Task: estimate the DFT (r2SCAN) result for Y_Zr in Ti₂Zr in #191 (25% Y doping).
Answer: near-Fermi-level density of states (DOS, window half-width ≈ 0.4 eV) 0.952 states/eV per atom

Task: estimate the RPBE result for Sb substituting for Sn in SiSn in Pmma (1 in 16) (remark: doubtful: it includes the strain energy of another functional's geometry).
Answer: ΔE_sub 0.4 eV

Task: estimate the optB88-vdW result for a sheet of 1T-HfS2 in P-3m1 (3 layers).
Answer: cleavage energy 0.5 J/m2

Task: estimate the PBEsol+D3(BJ) result for the AlBN₂ (11-20) surface in #156 (5.7 Å thin film).
Answer: calculated smallest direct gap 2.340 eV

Q: What does DFT-PBE give for Mn₄SrBa₃O₁₂ in #164 (remark: not the ground state)?
A: The volume is 13 Å³/atom.

Q: What does DFT-PBEsol give for neutral v_W in WSiC₂ in #186 (vs. pure elements, 32 atoms/cell)?
A: The defect formation enthalpy ΔHf is 2.7 eV.

Q: What does HSE03 give for the (11-20) surface of SnGe4SeTe4 in R3m (8.4 Å film)?
A: The calculated band gap is 1.0 eV.

Task: estimate the DFT (LDA) result for neutral Bᵢ in w-BN in #186 (48-atom host supercell, N-rich regime) (remark: doubtful: it includes the strain energy of another functional's geometry).
Answer: defect formation enthalpy ΔHf 15.2 eV

Task: estimate the DFT (LDA) result for Ge_Si (next to 4 Al, 2 In and 3 Mg) in Al₂InMgSi₂ in #31 (site fraction 1/8).
Answer: unit-cell parameter a 3.981 Å, length of lattice vector b 7.321 Å, c-axis length 7.565 Å, mean dopant-site bond length (CN = 9) 2.799 Å and volume change per atom 0.621 %

Task: estimate the vdW-DF2 result for In2Si2O7 in C2/m.
Answer: E_form -2.3 eV per atom

Task: estimate the DFT (LDA) result for Nb₂LiKO₆ in #5.
Answer: calculated band gap 3.6 eV

Q: What does PET-OMAD-S (machine-learned potential) give for InGaSb2 in P3m1?
A: The lowest optical-branch frequency at the BZ center (negative for an imaginary mode) is 33.99 cm⁻¹.

Task: estimate the DFT-PBEsol result for Al₄Cu in #71.
Answer: volume 15 Å³/atom

Q: What does DFT-PBEsol give for LaNO₄ in #141 (remark: doubtful: it includes the strain energy of another functional's geometry)?
A: The E_form is -1.5 eV per atom.

Q: What does DFT-PBE give for the CrF₂ (001) surface in #14 (7.1 Å thin film)?
A: The maximum site-projected spin moment is 3.855 μ_B.

Q: What does DFT-PBE give for Li_Cu in Cu₂YBaO₅ in #123 (site fraction 1/8)?
A: The ΔE_sub is -1.7 eV.

Experiment gives Bi2Te2S (R-3m) a volume of 32.29 Å³/atom (diffraction).
Q: What does PBE+D3(BJ) give for Bi2Te2S in R-3m?
A: The volume is 31 Å³/atom.

Q: What does MACE-MPA-0 (machine-learned potential) give for Pd3Pt2NiSiGe2 in Pm?
A: The volume is 15 Å³/atom.

Experimentally, undoped Lu2O3 (Ia-3) has a band gap of 5.5 eV (optical edge).
Task: estimate the PBE0 result for Sc_Lu in A-type Lu₂O₃ (biaxial ε∥ = -1.5% on (0001), doping level 1/12).
Answer: calculated largest spacing between adjacent energy levels near the Fermi level 6.400 eV and calculated electronic gap between occupied and empty levels 6.400 eV

Task: estimate the DFT-PBE result for neutral v_W (site 1 of 2) in MoW₃Si₈ in #10 (24-atom host supercell).
Answer: average displacement of first-nearest-neighbor atoms away from the defect site -0.058 Å and maximum host-atom displacement 0.082 Å

Experimentally, Tc (P63/mmc) has a volume of 14.30 Å³/atom (diffraction).
Q: What does DFT (r2SCAN) give for Tc in Fm-3m?
A: The volume is 14 Å³/atom.

In experiments on bulk ZnTe (cubic, F-43m), the band gap is 2.26 eV (300 K).
Task: estimate the HSE06@PBE result for the ZnTe (110) surface (10.7 Å thin film).
Answer: calculated band gap 2.6 eV

Task: estimate the vdW-DF-C09 result for Mo₂Zr₂S₇Br in #8 (well-separated dopants) (remark: doubtful: it includes the strain energy of another functional's geometry).
Answer: binding energy Eb of the defect pair (negative for attraction) 1.214 eV

Q: What does optB86b-vdW give for the Co₂PdSi₆ (10-10) surface in #164 (9.8 Å thin film) (remark: doubtful: it includes the strain energy of another functional's geometry)?
A: The surface formation energy is 1.8 J/m2.

Q: What does mBJ give for neutral v_Al in Ga₂AlN₃ in #44 (30-atom host supercell)?
A: The M_tot per cell is 3 μ_B and the maximum site-projected spin moment is 0.539 μ_B.

Task: estimate the SevenNet-0 (machine-learned potential) result for Al_Si in Cu₄Zr₃Si₂ in #157 (site fraction 1/6).
Answer: ΔE_sub 1.2 eV

In the lab, NbSe2 (P63/mmc) shows a work function of 5.9 eV.
Q: What does DFT (LDA) give for a 2D slab of 1T-NbSe₂ (4-layer)?
A: The work function is 5.1 eV.

Q: What does DFT-PBEsol give for a (110)-oriented slab of InN (≈8 Å thick, In → Sc substitution at the outermost In sites)?
A: The mean nearest-neighbour distance is 2.184 Å, the distance between the outermost atomic planes is 6.448 Å and the distance from a substituent to the closest unsubstituted atom of the slab is 2.102 Å.

Q: What does DFT (r2SCAN) give for the MnSe₂ (001) surface in #205 (11.6 Å thin film) (remark: not the ground state)?
A: The near-Fermi-level density of states (DOS, window half-width ≈ 0.2 eV) is 0.380 states/eV per atom, the electron spin polarization in an energy window around EF is 26.53 % and the maximum site-projected spin moment is 3.561 μ_B.

Task: estimate the SCAN result for the rock salt LiBr (001) surface (8.1 Å thin film).
Answer: EA 1.1 eV

Task: estimate the DFT (r2SCAN) result for a 2D slab of Bi₂Sb₂S₃Te₃.
Answer: valence band maximum below the vacuum level 5.6 eV

Task: estimate the PET-OMat-S (machine-learned potential) result for Sb_Se (next to 1 Nb and 2 W) in WNbSe₄ in #51 (site fraction 1/16) (remark: doubtful: it includes the strain energy of another functional's geometry).
Answer: ΔE_sub 2.0 eV